Simulation summary

Calculations on Sr3HfTi2O9 (#123) (+2.4% uniaxial strain along [001], other dimensions held) with r²SCAN+rVV10 yield an average electron effective mass of 0.67 m₀.
With SevenNet-l3i5 (machine-learned potential), we obtain for K2TaNbO6 (#99) (+2% biaxial strain in the (001) plane) a total energy per atom referenced to zero strain of 11.55 meV/atom and a ⟨σ_∥⟩ (tension positive) of 6.892 GPa.
Calculations on Pb2ZrSnO6 (P4mm) (-1.2% uniaxial strain along [001]) with PET-OMAD-S (machine-learned potential) yield a cell volume per atom of 14.0 Å³ per atom.
Calculations on LiMgIn2 (#216) (at 6 GPa) with PBE yield a density of states N(E) averaged over approximately E_F ± 0.2 eV of 0.458 states/eV per atom and an average v_F of 8.989 10⁵ m/s.
With PBEsol+D3(BJ), we obtain for ordered CdTe0.5Se0.5 (#115) (-4.5% biaxial strain in the (001) plane) a total energy per atom referenced to zero strain of 16.44 meV/atom and a ⟨σ_∥⟩ (tension positive) of -2.003 GPa.
Calculations on InBSb2 (#115) with PBEsol (remark: without LO-TO splitting) yield a maximum zone-center phonon frequency (no LO-TO splitting) of 487 cm-1.
Calculations on ordered Hf0.5Zr0.5O2 (#115) (-1.6% uniaxial strain along [110]) with GW (G0W0@PBE) yield a calculated energy band gap of 5.88 eV.
With r2SCAN, we obtain for YPb3 (#221) (remark: doubtful) an average v_F of 6.870 10⁵ m/s.
Calculations on tetragonal BaTiO3 (+3% biaxial strain in the (100) plane) with rigid-ion Morse (force field) (remark: doubtful) yield a lowest q = 0 optical phonon frequency ν_opt (minus sign if imaginary) of 181.9 cm-1.
With LDA, we obtain for Sc2In3Al3N8 (#35) (+1.5% shear strain between [100] and [001]) a total energy per atom referenced to zero strain of 0.763 meV/atom and a shear stress σ_s of 1.267 GPa.
Calculations on In2O3 (#148) with PBE+D3 yield an E_f of -1.51 eV per atom. As measured, In2O3 (cubic, Ia-3) has a formation enthalpy of -925.79 kJ/mol (298.15 K).
Calculations on ScInAl2N4 (P2/m) with PBEsol yield a bulk elastic modulus of 223 GPa.
Calculations on HfZr2TiO8 (I-42m) with MACE-MPA-0 (machine-learned potential) yield a cell volume per atom of 11.4 Å³ per atom.
With PBE+U, we obtain for Ca3CrFeO6 (#167) an E_f of -2.75 eV per atom.
With WC+SOC, we obtain for VTa2C3 (P-3m1) a calculated energy band gap of 0.00 eV.
Calculations on tetragonal BiOBr (P4/nmm) with r²SCAN+D3(BJ) yield an average electron effective mass of 0.37 m₀.
With r2SCAN, we obtain for cubic K2SiF6 a cell volume per atom of 14.3 Å³ per atom. In the lab, it shows a volume of 14.99 Å³/atom (diffraction).
With PBE+D4, we obtain for ordered AlP0.5As0.5 (#156) (on the lattice of Ga2PAs) a calculated energy band gap of 1.28 eV.
Calculations on In2CTe (#160) (+1.5% uniaxial strain along [0001]) with SevenNet-l3i5 (machine-learned potential) yield a total energy per atom referenced to zero strain of 1.083 meV/atom and an applied uniaxial stress (σ > 0 for tension) of 0.880 GPa.
Calculations on B2 NiAl with r2SCAN yield a cell volume per atom of 11.8 Å³ per atom. Measurements on NiAl (Pm-3m) find a volume of 11.96 Å³/atom (diffraction).
With PBEsol+D3(BJ), we obtain for InAl5N6 (#156) (at 5 GPa) a calculated direct band gap of 1.648 eV.
Calculations on NbMoN2 (#164) with LDA (VWN) yield a density of states N(E) averaged over approximately E_F ± 0.2 eV of 0.385 states/eV per atom.
Calculations on InScO3 (P3m1) (on the lattice of LuScO3) with LDA yield a direction-averaged hole mass m_h (harmonic mean) of 1.192 m₀.
With r2SCAN, we obtain for CoNi4Si10 (#87) (-1% biaxial strain in the (001) plane) a density of states N(E) averaged over approximately E_F ± 0.4 eV of 0.190 states/eV per atom and a ⟨σ_∥⟩ (tension positive) of -2.343 GPa.